{"formula": "B2 RuTi", "sg": "No. 221", "xc": "HSEsol", "formation energy per atom [eV per atom]": -1.00, "observed": "formation enthalpy = -154 kJ/mol, or -0.798 eV per atom (by calorimetry)"}
{"formula": "zircon-type VCeO4", "xc": "r2SCANh", "formation energy per atom [eV per atom]": -3.32}